Simulation summary

alpha-BiFeO3 by BEEF-vdW -> cell volume per atom 13.0 Å^3/atom; vs lab value: volume 12.36 Å³/atom (296 K, diffraction)